SrCu$_{3}$O$_{4}$ (Cmmm) by MACE-MPA-0 (machine-learned potential) -> volume 13.8 Å³/atom
BaMg$_{2}$AgIn (Fmm2) by PET-OMAD-S (machine-learned potential) -> volume 27.5 Å³/atom
Rb2Te5 (C2/m) by hybrid DFT (HSE06) -> volume 40.6 Å³/atom
B1 MgTe by TM -> volume 25.6 Å³/atom [expt.: MgTe (P63mc): volume = 33.00 Å³/atom (diffraction)]